First-principles data

MS1 gives NiCo2NbSi5 (#156) (+1% strain applied along the [1-100] axis) a DOS near E_F (about ±0.2 eV) of 0.220 states/eV per atom.

DFT-PBEsol gives Mn2Pd4SiGe (Amm2) (spins ferromagnetic) a volume of 14.5 Å³ per atom.

MACE-MPA-0 (machine-learned potential) gives Tl6Co5Mn (#65) a volume of 17.3 Å³ per atom.

DD-r2SCANH gives AlGa7Se5S3 (#156) (under 3 GPa pressure) a theoretical direct band gap of 2.508 eV.

DFT-r2SCAN predicts that Al5As2Sb3 (#166) has a volume of 21.3 Å³ per atom.

DFT-r2SCAN gives SnCoMn2 (#216) (under 20 GPa pressure) a DOS near E_F (about ±0.2 eV) of 0.817 states/eV per atom, an average v_F of 3.035 10⁵ m/s, a near-E_F spin polarization of -57.63 % and a largest local magnetic moment (spin contribution) of 3.551 μB.

DFT (LDA) gives Pt2Co (#71) (up-up-down-down antiferromagnetic order) a net magnetization of 0.00 μB per atom.

MS-B86bl predicts that Cs2NbBr6 (C2/m) (on the lattice of Tl2NbBr6) has a DOS near E_F (about ±0.2 eV) of 1.084 states/eV per atom.

DFT-HSE06 predicts that LiNbO3-type ZnGeO3 (under 4.5 GPa pressure) has a lattice parameter along the a axis of 4.992 Å, a cell length c of 12.95 Å, a density ρ of 6.632 g/cm^3, an average nearest-neighbor distance ⟨d_NN⟩ of 1.881 Å, a minimum distance from Zn to its nearest neighbors of 1.971 Å and a longest center-to-vertex distance in the Zn coordination polyhedron of 1.971 Å.

PET-OMat-S (machine-learned potential) gives Ni2Pt3Fe2 (#8) (remark: without LO-TO splitting) an ω_max(Γ) of 254 1/cm.

rev-vdW-DF2 predicts that tetragonal FeBiO3 (+3% strain applied along the [100] axis) has a largest local magnetic moment (spin contribution) of 3.670 μB, a total energy per atom referenced to zero strain of 4.866 meV/atom and a uniaxial stress (+ tensile, − compressive) of 4.086 GPa. Measurements on unstrained FeBiO3 (perovskite, R3c) find an ordered moment of 3.7 μB (for Fe, neutron diffraction).

vdW-DF-cx predicts that Ni2TiSc (#123) has a DOS near E_F (about ±0.2 eV) of 0.998 states/eV per atom and an average v_F of 3.242 10⁵ m/s.

SevenNet-0 (machine-learned potential) predicts that Al9Mn3Y (#12) (remark: without LO-TO splitting) has an ω_max(Γ) of 349 1/cm.

DFT-PBEsol predicts that WVTa2N4 (#156) (-1.2% equibiaxial strain in (0001)) has a theoretical band-gap energy of 0.00 eV.

DFT-r2SCAN predicts that AgC2N3 (#62) (-1.2% equibiaxial strain in (100)) (remark: doubtful) has a conduction-band effective mass of 0.70 m₀.

BEEF-vdW gives Au2Ta2C (#166) a DOS near E_F (about ±0.2 eV) of 0.528 states/eV per atom.

DFT-HSE06 gives CuLaGe (#187) (+1.5% equibiaxial strain in (0001)) (remark: without LO-TO splitting) an ω_max(Γ) of 194 1/cm.

optB88-vdW gives Li3CsS2 (#115) a conduction-band effective mass of 0.40 m₀.

DFT (LDA) predicts that Ti2CrIr2NiGa2 (P-4m2) has a lowest q = 0 optical phonon frequency ν_opt (minus sign if imaginary) of 93.63 1/cm.

BLYP gives In3AgAu3Sb2 (#20) a DOS near E_F (about ±0.4 eV) of 0.355 states/eV per atom.

DFT-PBEsol gives LaAlO3 (Pm-3m) (on the lattice of LaGaO3) a theoretical band-gap energy of 3.30 eV. Experimentally, unstrained LaAlO3 (amorphous) has a band gap of 5.6 eV.

DFT-PBEsol gives V2WC (#63) an E_f of -0.28 eV/atom.

rMS-RPBEl gives Fe2NiZnC (P4/mmm) (spins up-up-down) a net magnetization of 0.33 μB per atom.

r2SCAN+D3(BJ) gives C6H8O4 (#1) (under 2 GPa pressure) a volume of 7.8 Å³ per atom. As measured, C6H8O4 (P1) at ambient pressure has a volume of 9.21 Å³/atom (293 K, diffraction).

DFT-HSE06 gives Sr2TeSe2 (I4/mmm) a lattice parameter along the a axis of 4.327 Å, a cell length c of 16.60 Å, a density ρ of 4.923 g/cm^3, an average nearest-neighbor distance ⟨d_NN⟩ of 2.942 Å, a minimum distance from Te to its nearest neighbors of 2.828 Å and a longest center-to-vertex distance in the Te coordination polyhedron of 2.828 Å.

DFT-r2SCAN predicts that ZnTa2O6 (P42/mnm) (+0.5% biaxial strain in the (100) plane) has a volume of 11.6 Å³ per atom. Experiment gives unstrained ZnTa2O6 (Pbcn) a volume of 11.32 Å³/atom (diffraction).

DFT-HSE06 predicts that In9CuNi5 (#157) has a volume of 17.8 Å³ per atom.

PET-OMat-S (machine-learned potential) predicts that La6CoSn2 (P-62m) (-0.75% biaxial strain in the (0001) plane) has a volume of 30.7 Å³ per atom.

mBEEF gives Cs2GeCl5Br (#107) an E_f of -1.60 eV/atom.

rVV10 predicts that MnCu2GeS4 (#121) (+1% equibiaxial strain in (001)) has a volume of 19.8 Å³ per atom.

mBJ predicts that Ge (#96) (+3% equibiaxial strain in (100)) has a median optical transition energy E_med of 2.388 eV.

DFT-HSE06 gives PbHg3Te4 (#215) a theoretical direct band gap of 1.140 eV.